Calculated properties

Formula & Symmetry & Case & Method & Remark & Result & observed \\
\hline
Co1 Ni1 Pt2 & No. 10 & (001) biaxial strain, ε = +2.4% & HSE & - & net spin moment 0.88 μB per atom & - \\
Au1 Cu1 Rb2 Se2 & No. 12 & ε_[100] = -1%, uniaxial & r2SCAN+D3(BJ) & - & computed energy gap 1.68 eV & - \\
Pt1 S2 Se4 Sn2 & No. 156 & - & r2SCAN+rVV10 & - & elastic modulus C13 17.48 GPa; elastic modulus C33 27.59 GPa; elastic modulus C44 11.11 GPa; Poisson's ratio from the Hill-averaged bulk and shear moduli 0.246 & - \\
As1 O6 P1 Sc2 & No. 160 & - & r²SCAN & - & εs 9.1 & - \\
Al4 Ga1 In1 Pd4 & No. 12 & - & HSE & - & electronic DOS in a window of about ±0.2 eV centered on the Fermi energy 0.217 states/eV per atom & - \\
F4 In1 La1 & No. 15 & - & GGA-PBEsol & - & formation enthalpy -3.19 eV atom⁻¹ & - \\
CaIn2SnO6 & R3 & - & GGA-PBEsol & - & average volume per atom 13.0 Å³ per atom & - \\
Cr1 F6 & No. 148 & external pressure of 1 GPa & vdW-DF3-opt2 & without LO-TO splitting & highest-frequency Γ mode without LO–TO splitting 702 cm-1 & - \\
K2 Na1 Nb1 O8 & No. 121 & - & GGA-PBEsol & - & formation enthalpy -1.42 eV atom⁻¹ & - \\
Ag1 Cu3 Hg2 & No. 164 & - & GGA-PBEsol & - & formation enthalpy 0.09 eV atom⁻¹ & - \\
Ge1 Lu2 Mo1 O8 & No. 82 & - & WC & doubtful: it includes the strain energy of another functional's geometry & formation enthalpy -2.68 eV atom⁻¹ & - \\
RbAuC2 & P4/mmm & - & r²SCAN & - & frequency of the lowest Γ-point optical mode (negative values denote imaginary frequencies) 29.67 cm-1; mean clamped-ion dielectric constant 3.754; direction-averaged n(0) 1.938; ne − no 0.824 & - \\
LiNbO3-type MgTiO₃ & - & - & HSE & - & computed Eg^dir 5.249 eV & MgTiO3 (R-3): band gap 3.7 eV (298 K) \\
Ag2 Au3 Sn1 & No. 155 & - & r2SCAN+SOC & - & formation enthalpy -0.02 eV atom⁻¹ & - \\
Al2 As1 Ga1 P2 & No. 156 & external pressure of 1 GPa & mTASK & - & computed Eg^dir 2.901 eV & - \\
Hg4 S1 Se2 Te1 & No. 160 & - & PBEsol+D3(BJ) & - & formation enthalpy -0.16 eV atom⁻¹ & - \\
Al2 Ga1 In1 La1 & No. 63 & - & GGA-PBEsol & - & bulk elastic modulus 71 GPa & - \\
Mg3 Rh4 Zn1 Zr4 & No. 107 & - & r2SCAN+rVV10 & - & formation enthalpy -0.54 eV atom⁻¹ & - \\
hcp Co & No. 194 & +4.5% shear deformation between [11̄00] and [0001] & AM05 & - & net spin moment 1.61 μB per atom & unstrained Co (hcp, P63/mmc): saturation moment per atom 1.715 μB (0 K) \\
B1 In2 La1 Ru2 & No. 123 & - & SCAN & - & average volume per atom 18.5 Å³ per atom & - \\
O4 Sn3 & No. 14 & - & rVV10 & - & computed energy gap 2.06 eV & O4 Sn3 (P21/c): band gap 2.46 eV (powder, nanostructure, UV-vis diffuse reflectance) \\
Ag1 N2 Pd1 & No. 166 & fixed PdAgO₂ cell & TM & - & computed energy gap 0.00 eV & - \\
ScAl2N3 & Imm2 & - & GGA-PBEsol & - & mh* (harmonic average over directions) 2.183 m_e; Voigt–Reuss–Hill shear modulus 72.81 GPa; polycrystalline Young's modulus (Hill) 192.4 GPa; Poisson's ratio from the Hill-averaged bulk and shear moduli 0.321; vL (polycrystal) 9.090 km s⁻¹ & - \\
Pt2 Sn1 Y2 & No. 71 & - & r²SCAN & - & bulk resistivity at room temperature 32.9 μΩ-cm & - \\